First-principles data

europous fluoride (Fm-3m, No. 225) | HSE06+D3 | isotropic shear modulus 33.2 GPa | isotropic Young's modulus 86.9 GPa | isotropic Poisson's ratio 0.307 | elastic constant C11 124 GPa | elastic constant C12 50.4 GPa | elastic constant C13 50.4 GPa; vs experimental value: shear modulus = 30.79 GPa (fluorite, single crystal, 300 K, Hill average of single-crystal constants, ultrasonic pulse), Poisson's ratio = 0.294 (fluorite, single crystal, 300 K, Hill average of single-crystal constants, ultrasonic pulse), C11 = 107.4 GPa (fluorite, single crystal, 300 K, ultrasonic), C12 = 50.1 GPa (fluorite, single crystal, 77 K, ultrasonic)
delafossite copper(I) ferrite (R-3m, No. 166) | r2SCAN+D4 (remark: in its own antiferromagnetic order) | net moment 0.0 μB/atom; vs experimental value: saturation moment per atom = 1.25 μB (delafossite, rhombohedral, powder, in a saturating field, 8 K, pulsed-field magnetization)
Heusler TiRu2Si | BEEF-vdW | energy of formation -0.9 eV/atom
RbYTe2O6 (Pnma, No. 62) | HSE | volume 19 Å³/atom; vs experimental value: volume = 17.90 Å³/atom (298 K, diffraction)